Simulation summary

* Cl (space group Cmce): DFT (LDA) (remark: doubtful: it relaxed to a cell whose proportions differ from the given one's by over 8%; without LO-TO splitting) highest Γ-point phonon frequency 450 cm⁻¹; vs measured: highest zone-centre phonon 540 cm⁻¹ (15 K, Raman spectroscopy)
* AlBiS (space group Cmc21), -2% biaxial strain in the (001) plane: MACE-MPA-0 (machine-learned potential) volume per atom 27 Å3/atom
* BaSrIn4O8 (space group Pm, No. 6): DD-RSH-CAM calculated lowest direct bandgap 4.850 eV
* Hf2MoWO10 (space group Pm), -0.5% biaxial strain in the (001) plane: MACE-MPA-0 (machine-learned potential) strain energy 0.663 meV atom⁻¹, average in-plane stress (tensile positive) -1.603 GPa
* WNi3 (space group P63/mmc, No. 194), biaxially strained by +1.2% in the (11-20) plane: DFT (r2SCAN) optical reflectivity at a wavelength of 589 nm 65.09 %, refractive index at 589 nm 5.079, extinction coefficient at 589 nm 4.609, refractive index at 193 nm 1.133, extinction coefficient at 193 nm 2.241
* MoPtB2 (space group Pnma, No. 62): DFT (r2SCAN) calculated density 11.98 g/cm^3, ⟨d_NN⟩ 2.025 Å, a 5.454 Å, b 3.198 Å, c-axis lattice parameter 9.937 Å, average of the 5 shortest interatomic distances from the Pt site 2.295 Å
* CrV3P4 (space group Pm, No. 6), biaxially strained by +1% in the (001) plane: HSEsol DOS within ~0.2 eV of E_F 0.381 states/eV per atom, strain energy 2.415 meV atom⁻¹, average in-plane stress (tensile positive) 3.102 GPa
* LiYbSe2 (space group R-3m, No. 166), lattice parameters set to LiYbS2 values: BEEF-vdW bulk modulus B 80 GPa
* ZrNb2VN4 (space group P2/m, No. 10), nonmagnetic calculation: AM05 (remark: doubtful: it includes the strain energy of another functional's geometry) relative energy vs. FM start -61.80 meV per V atom
* BaCa2Al (space group Cmcm): hybrid DFT (HSE06) calculated bandgap 0.0 eV
* monoclinic zinc tungsten oxide: SOGGA11-X calculated bandgap 6.5 eV
* VPtSe2Te2 (space group Cm), spins 120° spiral: r2SCAN+D3(BJ) magnetic moment per atom 0.0 μB per atom
* HfTa3Zn8 (space group P3m1, No. 156): DFT-PBEsol DOS within ~0.4 eV of E_F 0.751 states/eV per atom
* Cd2SeO (space group P-4m2, No. 115): PBEsol+U bulk modulus B 69 GPa
* Pb4Zr3TiO12 (space group P4/mmm), at 2 GPa: DFT (r2SCAN) volume per atom 14 Å3/atom
* NbW2B6 (space group R-3m): WC (remark: doubtful: it includes the strain energy of another functional's geometry) formation energy per atom -0.4 eV per atom
* KVN2 (space group Fd-3m, No. 227): mBEEF formation energy per atom -0.8 eV per atom
* ordered Hg0.4Zn0.6S (space group R3m, No. 160), -2% uniaxial deformation along [1-100]: hybrid DFT (HSE06) calculated bandgap 1.6 eV
* V3RhGaTe8 (space group R3m, No. 160): DFT-PBEsol volume per atom 24 Å3/atom
* Bi2PS2 (space group C2/m, No. 12): LAK formation energy per atom -0.3 eV per atom
* β-arsenic(III) telluride (space group R-3m, No. 166), biaxially strained by +0.75% in the (0001) plane: HSE06+D3 volume per atom 28 Å3/atom; vs measured: unstrained As2Te3 (C2/m): volume 28.47 Å³/atom (diffraction)
* Mo2Ru (space group P-3m1): DFT-PBEsol volume per atom 15 Å3/atom
* Nb4Al3 (space group P6/mmm, No. 191): RPA@r2SCAN (remark: doubtful: it includes the strain energy of another functional's geometry) formation energy per atom -0.3 eV per atom
* Cs2KSbF6 (space group Fm-3m, No. 225): r2SCAN-L calculated bandgap 4.3 eV
* FeCo5Li2 (space group I4/mmm), -2.4% uniaxial strain along [100], other dimensions held: PBEsol+DMFT highest long-lived on-site d-electron moment in the paramagnetic (PM) phase 1.935 μB, max. instantaneous d moment 2.408 μB
* C2H6Hg2O6Te2 (space group C2/c, No. 15), under an applied pressure of 6 GPa: PET-MAD-S 1.6+D3(BJ) (machine-learned potential) volume per atom 10 Å3/atom
* half-Heusler TbPtSb: DFT-PBEsol DOS within ~0.2 eV of E_F 2.678 states/eV per atom, ⟨v_F⟩ 0.346 10⁵ m/s, spin polarization near the Fermi level -97.93 %, maximum site-projected spin moment 5.808 μB
* CaNiO2 (space group P4/mmm), at 8 GPa: PBEsol+SOC (remark: doubtful) magnetic moment per atom 0.1 μB per atom
* Ba6NiAg (space group P-31c, No. 163): DFT (r2SCAN) elastic modulus C33 25.09 GPa, elastic modulus C44 5.43 GPa, Poisson's ratio from the Hill-averaged bulk and shear moduli 0.272, isotropic aggregate V_P 2.237 km/s, v_t (polycrystal) 1.253 km/s, Debye temperature Θ_D from the average sound velocity 111.2 K
* Sc2Te3 (space group Fddd), +1.2% shear strain between [100] and [001]: hybrid DFT (HSE06) calculated bandgap 0.7 eV
* trirutile MgBi2O6, biaxially strained by +1% in the (001) plane: DFT (r2SCAN) optical reflectivity at a wavelength of 589 nm 20.12 %, refractive index at 589 nm 2.524, extinction coefficient at 589 nm 0.469, refractive index at 193 nm 1.774, extinction coefficient at 193 nm 0.655
* Pd6Au5Ag (space group P2/m, No. 10): DFT-PBEsol a 4.873 Å, b 5.609 Å, c-axis lattice parameter 6.880 Å, calculated density 15.29 g/cm^3, ⟨d_NN⟩ 2.799 Å, ∠(a, c) of the conventional cell 90.32 °